Task: estimate the LDA (VWN) result for Ti2Se2STe (P3m1).
Answer: calculated band-gap energy 0.0 eV

Q: What does HSE06@PBE give for BP (P-6m2)?
A: The calculated band-gap energy is 1.1 eV.
When BP (adamantine, F-43m) is measured, the band gap is 2.0 eV (300 K).

Q: What does DFT-r2SCAN give for the (0001) surface of trigonal Te (P3221) (21.9 Å film)?
A: The calculated band-gap energy is 0.0 eV.
Measurements on bulk Te (P3121) find a band gap of 0.33 eV.

Q: What does HSE06@PBE give for the (001) α-PbO2-type SnO2 surface (d_slab = 5.3 Å)?
A: The calculated band-gap energy is 2.4 eV.
Measurements on SnO2 (Pbcn) find a band gap of 3.74 eV (film, optical transmission).

Q: What does HSEsol give for the (110) chalcopyrite InAgSe2 surface (I-42d) (d_slab = 10.9 Å)?
A: The calculated band-gap energy is 1.8 eV.
As measured, bulk InAgSe2 (I-42d) has a band gap of 1.18 eV.

Q: What does HSEsol give for W2S3Se (Pmc21)?
A: The calculated band-gap energy is 1.3 eV.

Task: estimate the HSE06@PBE result for the (111) surface of C (Fd-3m) (14.4 Å film, hydrogen-capped).
Answer: calculated band-gap energy 3.3 eV
When bulk C (diamond, Fd-3m) is measured, the band gap is 5.5 eV (bulk).

Q: What does DFT (LDA) give for a sheet of α-SnO (P4/nmm) (1 layer)?
A: The calculated band-gap energy is 2.9 eV.
In experiments on SnO (P4/nmm), the optical gap is 4.2 eV (nanostructure, 1 layer, electron energy-loss onset).